Calculated properties

r²SCAN+D3(BJ) run on chromium disulfide (CrS2) (Fmm2) finished: formation energy per atom = -0.7 eV/atom
GFN1-xTB (tight binding) run on IrPd7 (Fm-3m) (remark: without LO-TO splitting) finished: highest optical phonon frequency at Γ = 200 1/cm
PBEsol run on AgNi7 (R-3m) finished: formation energy per atom = 0.1 eV/atom
v2-sregTM run on KSmSe2 (R-3m), +2% uniaxial strain along [11-20] finished: calculated E_gap = 0.0 eV
GW (G0W0@HSE06) run on nitronium nitrate (N2O5) (P63/mmc) finished: calculated smallest valence-to-conduction band gap at the same k-point = 6.237 eV
SevenNet-l3i5 (machine-learned potential) run on Mg4SSeTe2 (P-4m2) finished: atomic volume = 29 A^3/atom
rVV10 run on Co4Cu2NiRh (P4/mmm), with the lattice vectors of Ir2RhCo4Ni finished: magnetization M = 1.1 μ_B/atom
PET-MAD-S 1.6 (machine-learned potential) run on Ta2W3C2N3 (Amm2), -4.5% biaxial strain in the (010) plane, other dimensions held finished: E(ε) − E(0) = 118.0 meV per atom, mean biaxial stress (tension positive) = -44.80 GPa
HSE06 run on AgF7In2 (R-3m) finished: a-axis lattice constant = 3.826 Å, cell length c = 32.13 Å, crystallographic density D_x = 5.754 g/cm^3, mean nearest-neighbour distance = 2.184 Å, min. Ag–1NN distance = 2.531 Å, longest Ag–neighbour distance in the first coordination sphere = 2.808 Å
HSE06 run on AlAsIn4P4 (R3m), under biaxial strain of +1% in the (11-20) plane finished: atomic volume = 25 A^3/atom
r²SCAN+rVV10 run on Mo2Se2SnTe4 (P3m1) finished: formation energy per atom = -0.2 eV/atom
MACE-MPA-0 (machine-learned potential) run on Li2MgSe4Sn (I-4) finished: Voigt–Reuss–Hill shear modulus = 13.71 GPa, polycrystalline Young's modulus (Hill) = 35.17 GPa, c11 = 35.78 GPa, c12 = 18.79 GPa, c13 = 23.49 GPa, c33 = 42.41 GPa
HSE06 run on molybdenum diselenide (MoSe2) (C2/m), under biaxial strain of +2.25% in the (100) plane finished: calculated E_gap = 0.0 eV [experimental value: unstrained MoSe2 (2H, P63/mmc): band gap 1.1 eV (indirect)]
PBEsol+U run on BaPuO3 (Pm-3m) finished: magnetization M = 0.8 μ_B/atom
HSE06 run on GeHf2NbSi2 (Cmmm) finished: atomic volume = 17 A^3/atom
r²SCAN run on Li2MnZrSe4 (P2/m), spins alternating (010) planes finished: atomic volume = 20 A^3/atom
r²SCAN run on SrZn5 (F-43m) finished: atomic volume = 19 A^3/atom [experimental value: SrZn5 (Pnma): volume 19.59 Å³/atom (diffraction)]
PBEsol run on Al4Mn2Sc (I4/mmm), with the lattice vectors of ScMn2Ga4 finished: bulk elastic modulus = 128 GPa
SevenNet-l3i5 (machine-learned potential) run on CGaTi3 (Pm-3m) finished: Voigt–Reuss–Hill shear modulus = 63.72 GPa, polycrystalline Young's modulus (Hill) = 170.3 GPa, c11 = 330.9 GPa, c12 = 94.81 GPa, c44 = 41.08 GPa, Poisson's ratio from the Hill-averaged bulk and shear moduli = 0.336
r²SCAN run on N4Ta2TiV (P3m1), with the lattice vectors of VRu2TiN4 finished: mean nearest-neighbour distance = 2.127 Å, Ta-site bond distance averaged over the first neighbor shell = 2.197 Å
PET-OMAD-S+D3(BJ) (machine-learned potential) run on Se (P21) (remark: doubtful) finished: Voigt–Reuss–Hill shear modulus = 22.83 GPa, polycrystalline Young's modulus (Hill) = 55.42 GPa, Poisson's ratio from the Hill-averaged bulk and shear moduli = 0.214 [experimental value: Se (amorphous): shear modulus 3.76 GPa (ultrasonic sound velocity), Young's modulus 10 GPa, Poisson's ratio 0.322 (293 K)]
PBEsol run on Ni2CoAl5 (Imm2) finished: DOS near E_F (about ±0.2 eV) = 0.350 states/eV per atom
HISS run on Cl5Cs3Mn (I4/mcm) finished: calculated E_gap = 6.2 eV
r²SCAN+rVV10 run on Co4FeGa2Mn (R3m), R3m chemical order, 75% hetero-pairs finished: DOS near E_F (about ±0.4 eV) = 0.629 states/eV per atom, near-E_F spin polarization = -18.81 %, highest spin moment of any atom = 3.218 μB
PET-OMAD-S (machine-learned potential) run on PtAg3 (Pm-3m) finished: Debye temperature (elastic) = 238.3 K
optB88-vdW run on Al3Au2HfPtZr2 (Amm2), under biaxial strain of -1.5% in the (001) plane finished: atomic volume = 18 A^3/atom
PBEsol run on Sc6ZrSnO2 (Cm) finished: formation energy per atom = -1.4 eV/atom
PBEsol run on ordered RbTe0.75Se0.25 (Pm) (remark: without LO-TO splitting) finished: highest optical phonon frequency at Γ = 193 1/cm
HSEsol run on AlAs2GaPt10 (I4/mmm) (remark: without LO-TO splitting) finished: highest optical phonon frequency at Γ = 261 1/cm
WC run on AuInSb4Sn4 (P2) finished: DOS near E_F (about ±0.2 eV) = 0.501 states/eV per atom
LDA run on FeMnTi2 (P4/mmm), P4/mmm chemical order, 33% hetero-pairs (remark: doubtful) finished: energy relative to the ordered Fm-3m structure = 0.058 meV per atom
PBEsol run on C3Hf4O (R-3m) finished: calculated E_gap = 0.0 eV